Computed values

PBE+D3(BJ) predicts that MoW$_3$Se$_8$ (Pmm2) (+1.5% uniaxial strain along [010]) has a hole effective mass (harmonic mean over directions) of 0.925 m0, a ΔE vs. the undeformed cell of 0.731 meV per atom and a uniaxial stress σ (positive in tension) of 0.863 GPa.

DFT-LDA predicts that GaScBa$_2$O$_4$F$_2$ (I4/mmm) (-1% biaxial strain in the (110) plane) has an average electron effective mass of 0.49 m0.

DFT (PBEsol) gives Ga$_4$As$_3$N (P$\bar{4}$3m) an empirical Vickers hardness estimate of 6.503 GPa, a longitudinal wave speed c$_L$ in a polycrystal of 5.051 km s⁻¹, a S-wave velocity of the polycrystalline material of 2.786 km s⁻¹ and a θ$_D$ from the mean sound velocity of 344.2 K.

DFT (PBE) predicts that ScAl3N4 (Pm) has an E$_{form}$ of -1.46 eV atom⁻¹.

MACE-MPA-0 (machine-learned potential) gives Ga$_3$InAs$_4$ (P3m1) a volume of 25.3 A^3/atom.

DFT (PBE) predicts that GaEu$_3$O (Pm$\bar{3}$m) has a calculated energy gap of 0.00 eV.

DFT (PBEsol) gives Zn2SnGeO6 (R3) a C$_{33}$ of 282.3 GPa, a C$_{44}$ of 82.14 GPa and a hole effective mass (harmonic mean over directions) of 2.331 m0.

DFT (PBEsol) gives ZnCd$_2$MgO$_4$ (Pm) (+1.6% biaxial strain in the (100) plane) a lattice constant a of 5.093 Å, a b of 3.462 Å, a lattice parameter c of 6.227 Å, a mass density of 5.724 g/cm³, an average distance from each atom to its closest neighbor of 2.031 Å and a shortest center-to-vertex distance in the Cd coordination polyhedron of 2.190 Å.

DFT (PBE) gives GaIn$_2$S$_3$ (Immm) a lattice constant a of 3.893 Å, a b of 5.720 Å, a lattice parameter c of 11.80 Å, a mass density of 4.999 g/cm³, an average distance from each atom to its closest neighbor of 2.739 Å and a shortest center-to-vertex distance in the S coordination polyhedron of 2.711 Å.

DFT (PBEsol) predicts that Cd$_2$Pb$_2$SeTe$_3$ (Pmmm) has an E$_{form}$ of -0.33 eV atom⁻¹.

PET-MAD-S 1.6 (machine-learned potential) predicts that InGa$_5$N$_6$ (Cm) has an E$_{form}$ of -0.55 eV atom⁻¹.

DFT (PBE) gives Hf$_2$SnSiO$_8$ (P2) (remark: doubtful) a hole effective mass (harmonic mean over directions) of 2.045 m0.

DFT (PBE) predicts that SnSi3Ge4 (P-4m2) (+0.8% uniaxial strain along [001]) has a calculated energy gap of 0.24 eV.

DFT (PBE) predicts that CrHfN (Cmmm) (+1.12% shear strain between [100] and [001]) has a DOS within ~0.2 eV of E$_F$ of 0.821 states/eV per atom, a spin polarization ratio near the Fermi energy of 9.97 %, a largest local magnetic moment (spin contribution) of 0.783 Bohr magnetons, a ΔE vs. the undeformed cell of 0.534 meV per atom and a shearing stress of 1.222 GPa.

DFT (PBEsol) gives cadmium metagermanate (R$\bar{3}$c) (-1% biaxial strain in the (0001) plane) a hole effective mass (harmonic mean over directions) of 1.836 m0, a ΔE vs. the undeformed cell of 3.157 meV per atom and an avg. in-plane stress (+ = tension) of -4.625 GPa.

DFT (PBEsol) gives AuAgZn2 (Fm-3m) (+1.6% biaxial strain in the (001) plane) a volume of 15.2 A^3/atom. When unstrained AuAgZn2 (Fm-3m) is measured, the volume is 15.60 Å³/atom (diffraction).

DFT (PBE) gives NiPd (Pmmn) (spins ferromagnetic) a volume of 13.3 A^3/atom.

DFT (PBEsol) predicts that Ni$_2$Co$_2$RuSi$_{10}$ (R3m) (-1.5% uniaxial strain along [1-100]) has a DOS within ~0.4 eV of E$_F$ of 0.264 states/eV per atom, a ΔE vs. the undeformed cell of 1.211 meV per atom and a uniaxial stress σ (positive in tension) of -2.248 GPa.

HSE06@PBE gives rock-salt lithium bromide a calculated minimum vertical band gap of 6.166 eV. Experiment gives LiBr (Fm-3m) a band gap of 7.6 eV.

DFT (PBE) gives TiTa2Nb2N5 (C2/m) (+1% biaxial strain in the (010) plane) a DOS within ~0.2 eV of E$_F$ of 0.353 states/eV per atom.

WC gives Si$_2$GeO$_6$ (C222) (remark: doubtful) a hole effective mass (harmonic mean over directions) of 2.748 m0.

DFT (PBEsol) gives calcium diiodide (Pnnm) a bulk elastic modulus of 19 GPa.

r2SCAN meta-GGA predicts that CuBaSb (P6$_3$/mmc) (at 1 GPa) (remark: doubtful) has a lattice parameter c of 9.500 Å. When CuBaSb (BeZrSi type, P63/mmc) at ambient pressure is measured, a = 4.614, c = 9.412 Å.

PBE+U gives BaCrO2 (P4/mmm) (-1% biaxial strain in the (001) plane) a magnetic moment of 0.00 μ_B/atom.